Computed values

With r²SCAN+rVV10, we obtain for LuNaTe2 in #166 a V/N of 30 A^3/atom.

Calculations on Fe5O21Sr9W in #12 with r²SCAN+U yield a V/N of 13 A^3/atom.

Calculations on AcLuS3 in #62 with r²SCAN+rVV10 yield a V/N of 25 A^3/atom.

Calculations on HfZrN2 in R-3m with DFT-r2SCAN yield a V/N of 12 A^3/atom.

With DFT-r2SCAN, we obtain for Fe2La3Sb6 in #11 a V/N of 27 A^3/atom.

With vdW-DF-cx, we obtain for AlReSi in #129 a V/N of 14 A^3/atom.

Calculations on AlGeVO5 in Pnma with DFT-r2SCAN yield a V/N of 12 A^3/atom.

With r²SCAN+rVV10, we obtain for In5Bi2Te in Cm a V/N of 29 A^3/atom.

With DFT-r2SCAN, we obtain for inverse Heusler CoMn2Si a V/N of 11 A^3/atom.

With DFT-r2SCAN, we obtain for Y3W2SbO12 in Pc a V/N of 13 A^3/atom.

Measurements on ScB2 (P6/mmm) find a volume of 10.08 Å³/atom (diffraction). Calculations on ScB2 in I41/amd with DFT-r2SCAN yield a V/N of 10 A^3/atom.

Calculations on warwickite-type BInMgO4 with r²SCAN+rVV10 yield a V/N of 11 A^3/atom.

Calculations on Be2N2Ti in #194 with DFT-r2SCAN yield a V/N of 8 A^3/atom.

Calculations on Se3Si4Te5 in #14 with DFT-r2SCAN yield a V/N of 36 A^3/atom.

With DFT-r2SCAN, we obtain for AlCuLa2O6 in #14 a V/N of 11 A^3/atom.

In the lab, FeO4W (P2/c) shows a volume of 11.66 Å³/atom (diffraction). With r²SCAN+U, we obtain for FeO4W in #65 a V/N of 11 A^3/atom.

With DFT-PBEsol, we obtain for CuIrMg in #74 a V/N of 15 A^3/atom.

With HSEsol, we obtain for Cd2GeLi4O8Sn in #6 a V/N of 12 A^3/atom.

Calculations on D03 AlFe3 with DFT-r2SCAN yield a V/N of 12 A^3/atom.

In the lab, Mg2Sn (Fm-3m) shows a volume of 25.73 Å³/atom (diffraction). Calculations on cubic Mg2Sn with DFT-r2SCAN yield a V/N of 26 A^3/atom.

As measured, BiTe (P-3m1) has a volume of 33.94 Å³/atom (diffraction). Calculations on tsumoite (BiTe) with DFT-PBEsol yield a V/N of 34 A^3/atom.

Calculations on Cs2RbAl3Si3 in P63/mcm with DFT-r2SCAN yield a V/N of 32 A^3/atom.

When PtSi (Pnma) is measured, the volume is 14.95 Å³/atom (diffraction). With DFT-r2SCAN, we obtain for PtSi in #140 a V/N of 20 A^3/atom.

Calculations on Ca2AuC6 in P-3m1 with DFT-r2SCAN yield a V/N of 14 A^3/atom.

With DFT-r2SCAN, we obtain for Mg35Se in #6 a V/N of 23 A^3/atom.

Calculations on Ga3Mg2S6 in #1 with DFT-HSE06 yield a V/N of 24 A^3/atom.

With r²SCAN+D4, we obtain for Bi2C2Th3 in #166 a V/N of 26 A^3/atom.

With DFT-HSE06, we obtain for LuO4Pa in #131 a V/N of 12 A^3/atom.

Calculations on GeMo2Ni3 in #194 with DFT-r2SCAN yield a V/N of 12 A^3/atom.

With r²SCAN+rVV10, we obtain for half-Heusler NbCoSb in F-43m a V/N of 17 A^3/atom.

Calculations on rhombohedral DyFO with DFT-r2SCAN yield a V/N of 13 A^3/atom.

Calculations on As3NaO12Ti2 in #148 with DFT-r2SCAN yield a V/N of 14 A^3/atom.